Calculations on the (110) surface of SrLa5In4 (space group P4/mmm) (8.3 Å film) with r2SCAN+D3(BJ)-ATM+SOC yield a calculated bandgap energy of 0.0 eV.
With DFT (PBEsol), we obtain for Co4Ge6SnSi (space group Cm) a calculated bandgap energy of 0.0 eV.
Calculations on the (11-20) surface of TaW4Mo (space group P-3m1) (11.2 Å film) with WC yield a calculated bandgap energy of 0.0 eV.
With HSE06 hybrid DFT, we obtain for ordered In0.5Ga0.5P (space group Pmc21) a calculated bandgap energy of 1.9 eV. In the lab, In0.5Ga0.5P (alloy, F-43m) shows a band gap of 1.9 eV (298 K, direct, random alloy (disordered Ga/In)).
Calculations on the (10-10) surface of α2-Ti3Al (4.9 Å film) with rVV10 yield a calculated bandgap energy of 0.0 eV. When bulk Ti3Al (P63/mmc) is measured, the band gap is 0 eV (metallic, no gap).
Calculations on HfAuIn (space group P-6m2) with DFT (PBEsol) yield a calculated bandgap energy of 0.0 eV.
With HSE06 hybrid DFT, we obtain for the (100) surface of K3OBr (space group P4/mbm) (7.3 Å film) a calculated bandgap energy of 2.0 eV.
Calculations on CuC4NH3I (space group P-1) with HSE06+D3 yield a calculated bandgap energy of 2.0 eV. Experimentally, it has an optical gap of 2.28 eV (powder, diffuse reflectance).
Calculations on the (110) surface of Ag4Si (space group P-421c) (7.7 Å film) with HSEsol yield a calculated bandgap energy of 0.0 eV.
Calculations on the (001) surface of RhAsS (space group P213) (14.4 Å film) with HSE06 hybrid DFT yield a calculated bandgap energy of 0.9 eV. Experiment gives bulk RhAsS (phase not stated) a band gap of 1.2 eV.
With HSE06 hybrid DFT, we obtain for the (001) surface of Ta2Nb9 (space group C2/m) (6.2 Å film) a calculated bandgap energy of 0.0 eV.
Calculations on the (100) surface of NiTi (space group P21/m) (5.6 Å film) with HSE06 hybrid DFT yield a calculated bandgap energy of 0.0 eV. Measurements on bulk NiTi (martensite, P21/m) find a band gap of 0 eV (metallic, no gap).
Calculations on a 2D form of ordered SnS0.5Se1.5 (space group Cm) (2 layers) with HSE06+D3 yield a calculated bandgap energy of 1.5 eV.
Calculations on the (11-20) surface of BaPtAl2 (space group R3m) (10.9 Å film) with r2SCAN+rVV10 yield a calculated bandgap energy of 0.0 eV.
Calculations on a (11-20) film of Sr2AsI (about 9 Å thick (on the ordered crystal's own axes), with N for the outermost As) with HSE06 hybrid DFT yield a calculated bandgap energy of 1.6 eV.
With HSEsol, we obtain for the (110) surface of InBN2 (space group I-42d) (7.9 Å film) a calculated bandgap energy of 1.8 eV.
With vdW-DF2, we obtain for CdGa2GeN4 (space group I-42m) a calculated bandgap energy of 0.6 eV.
Calculations on IrPt2AgO6 (space group R3) with HSE06 hybrid DFT yield a calculated bandgap energy of 0.9 eV.
With HSE06 hybrid DFT, we obtain for the (110) surface of Ca2Nb2O7 (space group C2/m) (10.9 Å film) a calculated bandgap energy of 5.6 eV. Experiment gives bulk Ca2Nb2O7 (phase not stated) a band gap of 4.3 eV (powder).
With HISS, we obtain for the (010) surface of Ge3Se2Te (space group P21/m) (10.1 Å film) a calculated bandgap energy of 0.8 eV.
With HSE06 hybrid DFT, we obtain for the (010) surface of La5CoAu2 (space group Pbam) (18.6 Å film) a calculated bandgap energy of 0.0 eV.
With HSE06 hybrid DFT, we obtain for SrCoGe2 (space group R-3m) a calculated bandgap energy of 0.0 eV.
Calculations on the (110) surface of MgMnAu2 (space group P4/mmm) (6.8 Å film) with HSE06 hybrid DFT yield a calculated bandgap energy of 0.0 eV.
Calculations on Ge3AsP2 (space group C2/m) with r2SCAN+D3(BJ) yield a calculated bandgap energy of 0.7 eV.
With HSE03, we obtain for the (010) surface of MgCuInTe3 (space group Cm) (4.4 Å film) a calculated bandgap energy of 2.1 eV.
Calculations on KSnBr3 (space group Cmcm) with r2SCAN meta-GGA yield a calculated bandgap energy of 2.3 eV.
Calculations on Mg2Sn2GeO8 (space group C2) with r2SCAN meta-GGA yield a calculated bandgap energy of 3.2 eV.
Calculations on the (10-10) surface of HfZr2 (space group P6/mmm) (12.9 Å film) with r2SCAN meta-GGA yield a calculated bandgap energy of 0.0 eV. When bulk HfZr2 (phase not stated) is measured, the band gap is 0 eV (a metal, no gap).
Calculations on Ir2Si (space group Fm-3m) with DFT (PBEsol) yield a calculated bandgap energy of 0.0 eV.
Calculations on the (010) surface of LaYPd2In4 (space group Amm2) (9.1 Å film) with r2SCAN+D3(BJ)-ATM yield a calculated bandgap energy of 0.0 eV.
With HSE06 hybrid DFT, we obtain for the (110) surface of Mn2IrAl (space group F-43m) (8.3 Å film) a calculated bandgap energy of 0.0 eV.
With r2SCAN meta-GGA, we obtain for ScZr2Au6 (space group C2/m) a calculated bandgap energy of 0.0 eV.